DFT results

- Bi6Se2Te7 (C2/m): rSCAN hole effective mass m_h* harmonically averaged over directions 0.204 m_e
- titanium orthosilicate (F-43m, cubic), biaxial ε_∥ = -1.5%, (001) plane: LDA+U V/N 20.4 Å³ per atom
- ordered Hf0.25Ti0.75O2 (Cmmm, orthorhombic), biaxial ε_∥ = -1.5%, (100) plane: GGA-PBEsol V/N 10.7 Å³ per atom
- Hf4CoCu (C2/m), +0.75% uniaxial strain along [010]: GGA-PBE V/N 18.3 Å³ per atom
- Fe2Co3Pt3 (Fmmm, orthorhombic): r2SCAN meta-GGA D(E) averaged from about 0.2 eV below to about 0.2 eV above E_F 0.508 states/eV per atom, spin polarization around the Fermi energy -52.34 %, maximum atom-resolved spin moment 3.290 μ_B
- cadmium(II) sulfide (P6_3mc, hexagonal): MACE-MPA-0+D3(BJ) (machine-learned potential) V/N 25.3 Å³ per atom [experiment: CdS (F-43m): volume 24.81 Å³/atom (diffraction)]
- Si2C3 (R3m), at 6 GPa: non-SCC DFTB (tight binding) V/N 10.2 Å³ per atom
- CsLuS2O8 (C2/m): GGA-PBE V/N 18.7 Å³ per atom
- 2H graphite (carbon), biaxial ε_∥ = +1%, (0001) plane: r2SCAN+rVV10 V/N 8.9 Å³ per atom [experiment: unstrained C (P63/mmc): volume 8.82 Å³/atom (diffraction)]
- MnPS3 (C2/m), +0.75% uniaxial strain along [010]: r2SCAN+rVV10 V/N 20.4 Å³ per atom
- AuYO2 (P3m1, trigonal): GGA-PBEsol mass density 8.274 g/cm3, mean nearest-neighbour (NN) spacing 2.293 Å, a-axis lattice constant 3.991 Å, c 4.624 Å, average distance from the Y site to its 4 nearest neighbors 2.308 Å
- Ge2SbAsS5 (P3m1, trigonal): rev-vdW-DF2 V/N 21.2 Å³ per atom
- Lu2ZrN2S2 (P-6m2): GGA-PBE (remark: doubtful) E_f -1.48 eV/atom
- WSSe (P-3m1, trigonal): HSE06@PBE calculated E_gap 1.16 eV [experiment: WSSe (P3m1): optical gap 1.89 eV (film, 1 layer, 4 K, reflectance contrast and photoluminescence)]
- Co2Ni3Cu3 (P4mm, tetragonal): SevenNet-0 (machine-learned potential) (remark: without LO-TO splitting) highest optical phonon frequency at Γ 254 cm-1
- LaYHf2O7 (Imma, orthorhombic), biaxial ε_∥ = -1%, (100) plane: GGA-PBEsol calculated direct band gap 3.680 eV
- ordered W0.5Mo0.5O3, 2D sheet: GGA-PBEsol (remark: doubtful) mean nearest-neighbour (NN) spacing 1.767 Å, smallest first-neighbour distance of tungsten 1.684 Å, longest center-to-vertex distance in the W coordination polyhedron 2.035 Å
- L12 PtNi3 (Pm-3m, cubic): GGA-PBEsol D(E) averaged from about 0.2 eV below to about 0.2 eV above E_F 1.629 states/eV per atom, mean Fermi velocity ⟨v_F⟩ 2.542 10⁵ m/s, spin polarization around the Fermi energy -61.43 %, isotropic shear modulus μ (Hill approximation) 102.0 GPa, E_Hill 267.4 GPa, single-crystal elastic constant C11 319.2 GPa
- B11 TiAg (P4/nmm), -1.5% uniaxial strain along [100]: GGA-PBE D(E) averaged from about 0.2 eV below to about 0.2 eV above E_F 0.498 states/eV per atom, mean Fermi velocity ⟨v_F⟩ 3.675 10⁵ m/s
- Ti2N2O (Cmc21): GGA-PBE conduction-band effective mass 0.92 m_e
- ordered Zn0.5Hg0.5Te (R3m, rhombohedral), biaxial ε_∥ = +2%, (0001) plane: LDA+U (remark: without LO-TO splitting) highest optical phonon frequency at Γ 179 cm-1
- FeMnSSe (R3m), on the lattice of MgMnSSe: GGA-PBE D(E) averaged from about 0.2 eV below to about 0.2 eV above E_F 0.929 states/eV per atom, mean Fermi velocity ⟨v_F⟩ 2.568 10⁵ m/s, spin polarization around the Fermi energy -41.85 %, maximum atom-resolved spin moment 4.174 μ_B
- TiSi2O6 (C222, orthorhombic), -0.8% uniaxial deformation along [010]: GGA-PBE longest center-to-vertex distance in the Ti coordination polyhedron 1.813 Å, average transverse strain 0.257 %
- Ga2AlSb3 (Cm): PET-OMat-S (machine-learned potential) V/N 30.1 Å³ per atom